Simulation summary

| formula | symmetry | case | method | result | measured |
|---|---|---|---|---|---|
| monoclinic ordered Cs₀.₅K₀.₅PtTe₂ | Cm, No. 8 | - | GGA-PBE | cell volume per atom 36 A^3/atom | - |
| tetragonal TlHg₃Sr₄ | P4/mmm, No. 123 | - | r²SCAN | density ρ 7.54 g/cc; decomposition energy ΔEd (compound minus competing phases) 3 meV per atom; cohesive energy per atom 1.90 eV atom⁻¹; total DOS at the Fermi energy 0.59 per eV per atom | - |
| tetragonal Ga₂FeS₄ | I4̄, No. 82 | - | r2SCAN+rVV10 | magnetic moment 0.0 Bohr magnetons per atom | - |
| claudetite I (As₂O₃) | - | - | r2SCAN+rVV10 | cell volume per atom 15 A^3/atom | volume = 16.25 Å³/atom (100 K, diffraction) |
| hexagonal PF₃ | P6₃mc, No. 186 | - | r2SCAN+D4 | density ρ 2.13 g/cc; decomposition energy ΔEd (compound minus competing phases) 41 meV per atom | - |
| cubic Na₆O₅S₂ | F4̄3m, No. 216 | - | r²SCAN | magnetic moment 0.0 Bohr magnetons per atom | - |
| rhombohedral LuNaS₂ | R3̄m, No. 166 | - | GGA-PBE | cell volume per atom 22 A^3/atom | volume = 21.49 Å³/atom (293 K, diffraction) |
| hexagonal Tl₆Co₂Mg₃Rb | P6/mmm, No. 191 | - | r²SCAN | magnetic moment 0.0 Bohr magnetons per atom | - |
| trigonal GaBaGeH | P3m1, No. 156 | - | r²SCAN | density ρ 5.48 g/cc; decomposition energy ΔEd (compound minus competing phases) -33 meV per atom | - |
| tetragonal SiO₂ | I4/mcm, No. 140 | - | HSE | E_form -2.5 eV atom⁻¹ | SiO2 (phase not stated): formation enthalpy = -911 kJ/mol |
| tetragonal VBO₄ | I4₁/amd, No. 141 | - | a learned potential, quasi-harmonic to first order, on a structure that the potential relaxed and DFT didn't | MLIP-predicted c-axis CTE at 300 K 2.8 ppm/°C | - |
| monoclinic CuGdLiI₅ | Cc, No. 9 | - | r²SCAN | calculated smallest direct gap 1.70 eV | - |
| tetragonal FeZrB | P4/nmm, No. 129 | - | GGA-PBE | maximum local magnetic moment 1.24 Bohr magnetons; saturation magnetic polarisation Js 0.35 T; magnitude of the spin polarisation P at the Fermi energy 1 %; energy of the lowest non-ferromagnetic order relative to the ferromagnetic state 1 meV per magnetic atom | - |
| monoclinic WO₂I₂ | C2/c, No. 15 | - | GGA-PBE | magnetic moment 0.0 Bohr magnetons per atom | - |
| monoclinic Mn₂F₅ | C2/c, No. 15 | transition: Curie | r2SCAN+U+rVV10 fit to orders | θCW (fit to energies of magnetic configurations) 247 K | Mn2F5 (phase not stated): Curie-Weiss temperature = -45 K (magnetic susceptibility) |
| Ni3AsP2 | Cmc21 | no spin | r²SCAN | E_form -0.4 eV atom⁻¹ | - |